- MoSeTe in P-6m2, no. 187: MACE-MPA-0+D3(BJ) (machine-learned potential) formation energy per atom -0.46 eV atom⁻¹
- platinum diselenide, two-dimensional crystal: DFT-LDA ionization potential 5.90 eV
- ZrTiGe2 in Pmma, no. 51: GGA-PBE electronic density of states near the Fermi level (within about 0.4 eV) 0.538 states/eV per atom
- Sb2FeGaO6 in R3, no. 146: GGA-PBE (remark: not the ground state) a 5.662 angstrom, unit-cell edge length c 14.58 angstrom, density ρ 5.725 g/cm3, mean nearest-neighbour (NN) spacing 1.947 angstrom, average distance d_avg from Sb to the 3 nearest atoms 2.053 angstrom
- LiAg2Ge in Fm-3m: GGA-PBEsol formation energy per atom -0.18 eV atom⁻¹
- MnSTe in P2/m, no. 10: HSE06 hybrid DFT net magnetization 1.06 μB/atom
- 3R-MoSSe in R3m: DFT-LDA calculated bandgap 0.63 eV [experiment: MoSSe (P3m1): optical gap = 1.68 eV (film, 1 layer, photoluminescence)]
- CaPbCl4 in R-3m, no. 166, superlattice with 1/1 periodicity: GGA-PBE (remark: doubtful) hole effective mass mh* harmonically averaged over directions 0.972 m0